crystal, space group, case, functional, remark, result, expt.
LiBaAsP6, P-1, -, r²SCAN, -, volume 25 Å^3/atom, -
SrIr3B2, P6/mmm, -, r²SCAN, -, formation energy -0.6 eV per atom, -
CsRbSn2I6, Fm-3m, -, HSE06, -, theoretical direct gap E_g^dir 0.48 eV, "Cs0.5Rb0.5SnI3 (alloy, Pnma): band gap 1.5 eV (film, photoluminescence peak)"
kieserite-type FeSO4·H2O, -, -, r2SCAN+U, -, maximum local magnetic moment 3.47 μ_B; saturation magnetization 0.00 T; ferromagnetic stabilization energy relative to the lowest competing magnetic order -8 meV per magnetic atom, -
Lu6Co2Ga, Immm, -, r²SCAN, the magnetic order is undecided, maximum local magnetic moment 0.60 μ_B; saturation magnetization 0.00 T; magnitude of the spin polarisation of the Fermi-level density of states 0.0 %; ferromagnetic stabilization energy relative to the lowest competing magnetic order -3 meV per magnetic atom, -
Zr2FeOs3, P63/mmc, -, GGA-PBE, -, maximum local magnetic moment 1.74 μ_B; saturation magnetization 0.00 T; magnitude of the spin polarisation of the Fermi-level density of states 0.0 %; ferromagnetic stabilization energy relative to the lowest competing magnetic order -13 meV per magnetic atom, -
Fe2NiPt, I-4m2, -, GGA-PBE, -, formation energy -0.1 eV per atom, -
BaSrF4, P4/mmm, -, r²SCAN, -, occupied Ba p-band center -8.08 eV, -
LuNiP, P63/mmc, -, r²SCAN, -, formation energy -1.3 eV per atom, -
Cu2Cr5Se8, Pm, -, r2SCAN+rVV10, -, maximum local magnetic moment 3.33 μ_B; saturation magnetization 0.65 T; magnitude of the spin polarisation of the Fermi-level density of states 100 %; ferromagnetic stabilization energy relative to the lowest competing magnetic order 5.5 meV per magnetic atom, -
YRhPb, P-62m, -, r²SCAN, -, density 10.14 g cm⁻³; decomposition energy ΔE_d (compound minus competing phases) -88 meV per atom; cohesion energy 4.88 eV per atom; DOS at E_F 0.57 per eV per atom, -
chalcopyrite ZnSnAs2, I-42d, -, r²SCAN, -, net spin moment 0.0 Bohr magnetons per atom, -
La2CuFeO6, R-3, -, r2SCAN+U, -, density 6.94 g cm⁻³; decomposition energy ΔE_d (compound minus competing phases) -6 meV per atom, -
RbF3, R-3m, -, B3LYP, -, volume 25 Å^3/atom, -
Cu2NiO3, C2/c, -, r²SCAN, -, volume 10 Å^3/atom, -
UTiSi, P4/nmm, -, r2SCAN+rVV10, -, volume 20 Å^3/atom, -
ReTcCl8, Pc, -, r2SCAN+rVV10, -, volume 24 Å^3/atom, -
Ba2Pt2Ge, Fdd2, -, GGA-PBE, -, volume 27 Å^3/atom, -
SrGe(BO3)2, R-3, -, PBE0, -, theoretical E_g 7.3 eV, -
Li3Ga7, R-3m, -, r²SCAN, -, net spin moment 0.0 Bohr magnetons per atom, -
V3Co2Si, Fd-3m, -, r²SCAN, -, density 6.79 g cm⁻³; decomposition energy ΔE_d (compound minus competing phases) 80 meV per atom; cohesion energy 4.99 eV per atom; DOS at E_F 0.81 per eV per atom, -
NdCuGa, Pnma, -, GGA-PBE, -, formation energy -0.5 eV per atom, -
CsV2Se2F, P4/mmm, -, r²SCAN, -, net spin moment 0.0 Bohr magnetons per atom, -
CdCoTc2O6, R3, transition: Curie, "r2SCAN+U fit to orders, Monte Carlo", -, Curie temperature from exchange parameters fitted to energies of magnetic configurations 506 K, -
V5F12, C2, -, r2SCAN+U, -, formation energy -3.1 eV per atom, -
Rb2NaBiBr6, Fm-3m, -, HSE06, -, theoretical E_g 3.9 eV, -
GdRh3B2, P6/mmm, -, GGA-PBE, -, maximum local magnetic moment 6.98 μ_B; saturation magnetization 1.02 T; magnitude of the spin polarisation of the Fermi-level density of states 6 %; ferromagnetic stabilization energy relative to the lowest competing magnetic order 4 meV per magnetic atom, saturation moment per atom 1.283 μB
Gd2Os5Ga9, I4/mmm, -, r²SCAN, -, density 12.33 g cm⁻³; decomposition energy ΔE_d (compound minus competing phases) 51 meV per atom; cohesion energy 4.99 eV per atom; DOS at E_F 0.14 per eV per atom, -
LiPd2F5, C2221, -, r²SCAN, -, formation energy -1.8 eV per atom, -
K2NiMnCl6, P21/m, -, r2SCAN+U+rVV10, -, maximum local magnetic moment 4.42 μ_B; saturation magnetization 0.00 T; ferromagnetic stabilization energy relative to the lowest competing magnetic order -74 meV per magnetic atom, -
VW2S4Cl2, P-3m1, -, r2SCAN+rVV10, -, density 6.10 g cm⁻³; decomposition energy ΔE_d (compound minus competing phases) 42 meV per atom; cohesion energy 5.23 eV per atom, -
Sc2CuP2, P63/mmc, -, GGA-PBE, -, theoretical E_g 0.0 eV, -